Simulation summary

PET-OMat-S (machine-learned potential) gives SnGeSb₂Te₅ in No. 8 (remark: without LO-TO splitting) a highest zone-center phonon of 157 cm⁻¹. PBE gives the (010) surface of PdCuSn2 in Pnnm (7.0 Å film) a surface energy of 0.81 J/m². PBEsol gives AlLi₂BS₄ in No. 82 a volume of 17.1 Å³ per atom. r2SCAN+rVV10 predicts that neutral interstitial iron in tetragonal FeTe in No. 129 (supercell size: 32 atoms, chemical potential limit: Te-rich) has a formation energy of -0.01 eV. HSE06 gives an AlAgSSe(010) slab in No. 9 (film thickness 4.1 Å) a computed band gap of 3.55 eV. PBE+D3 predicts that an isolated sheet of GaS in No. 186 (layer number N = 1) has an ionization energy of 6.31 eV. In experiments on GaS (P63/mmc), the ionisation energy is 6.5 eV (ultraviolet photoemission in ultrahigh vacuum). r2SCAN gives ordered Na₃BSe₂.₅S₀.₅ in No. 1 (remark: doubtful) a hole mass (harmonic mean over directions) of 1.588 m_e. PBEsol predicts that the neutral chromium vacancy in CrN in No. 139 (supercell size: 32 atoms, chemical potential limit: Cr-rich) has a formation energy of 1.43 eV. LDA gives VTi₂C₃ in No. 71 (remark: doubtful: it includes the strain energy of another functional's geometry) a formation energy of -0.86 eV per atom. PBEsol predicts that a CoAgLaGe₂(100) slab in No. 119 (film thickness 8.4 Å) has a density of states within about 0.2 eV of the Fermi level of 0.767 states/eV per atom, a spin polarisation near the Fermi level of -4.09 % and a largest spin moment on one atom of 1.015 μB. PBE gives a BiTlTe₂(101̄0) slab in No. 166 (film thickness 4.0 Å) a work function of 4.83 eV. PBEsol gives a (110)-oriented surface of white tin (Sn) (film thickness 12.4 Å) a work function of 4.43 eV. As measured, Sn (I41/amd) has a work function of 4.4 eV (clean surface in vacuum). EAM (force field) gives the (100) surface of AgAl3 in C2/m (9.6 Å film) a surface energy of 0.96 J/m². PBE predicts that an ordered LiCl₀.₅Br₀.₅(112̄0) slab in No. 156 (film thickness 12.0 Å) has an ionization energy of 7.18 eV. SevenNet-l3i5 (machine-learned potential) gives the (110) surface of RuNiAl2 in P4/mmm (8.4 Å film) a surface energy of 1.76 J/m². r2SCAN gives a neutral Se vacancy in a sheet of TaSe2 (36-atom cell, Se-rich) (remark: doubtful: it includes the strain energy of another functional's geometry) a formation energy of 1.51 eV. r2SCAN gives the neutral silicon vacancy in PbSi₄C₅ in No. 82 (relative to the pure elements, supercell of 30 atoms) (remark: doubtful: it includes the strain energy of another functional's geometry) a formation energy of 7.88 eV. PBE+D3(BJ) gives an isolated sheet of GeP in No. 12 (layer number N = 1) an electron affinity of 3.96 eV. PBE+D3(BJ) predicts that PtPBr in No. 156 has a volume of 21.0 Å³ per atom. r2SCAN predicts that the (100) surface of In2AlSb3 in I-4m2 (4.6 Å film) has a surface energy of 0.42 J/m². WC predicts that a Sn₂SiGe₃(112̄0) slab in No. 156 (H-capped slab of thickness 8.5 Å) has an ionization energy of 4.49 eV. rev-vdW-DF2 gives a face-centered cubic Ti(110) slab (film thickness 8.6 Å) (remark: doubtful: it includes the strain energy of another functional's geometry) a surface energy of 2.06 J/m². Experiment gives Ti (phase not stated) a mean surface energy of 1.69 J/m² (at the melting point). PBEsol predicts that ScGe₂NbTe₈ in No. 8 has a volume of 27.8 Å³ per atom. LDA gives 2H-PbI₂ in No. 164 a hole mass (harmonic mean over directions) of 0.904 m_e. PET-MAD-S 1.6+D3(BJ) (machine-learned potential) predicts that AlGa₂P₃ in No. 119 has a formation energy of -0.59 eV per atom. PBE predicts that the (001) surface of MnP-type WP in Pnma (6.2 Å film) has a computed band gap of 0.00 eV. Measurements on bulk WP (Pnma) find a band gap of 0 eV (a metal, no gap). PBEsol gives W in Im-3m a volume of 15.7 Å³ per atom. Experiment gives W (Im-3m) a volume of 15.85 Å³/atom (298 K, diffraction). PBE gives L12 Pt₃Ni a volume of 14.6 Å³ per atom. r2SCAN+D3(BJ)-ATM predicts that NbWSe3Te in P3m1 (remark: doubtful) has a density of states within about 0.4 eV of the Fermi level of 0.452 states/eV per atom. PBEsol predicts that the (100) surface of SiGe in Iba2 (10.2 Å film, hydrogen-capped) has an electron affinity of 4.00 eV. rigid-ion Morse (force field) gives Si₂GeO₆ in No. 5 an energy of mixing from GeO2 and SiO2 in the P3121 structure of 7.776 meV/atom. PBEsol gives a NiPdGeSi(100) slab in No. 31 (film thickness 5.1 Å) a work function of 4.51 eV.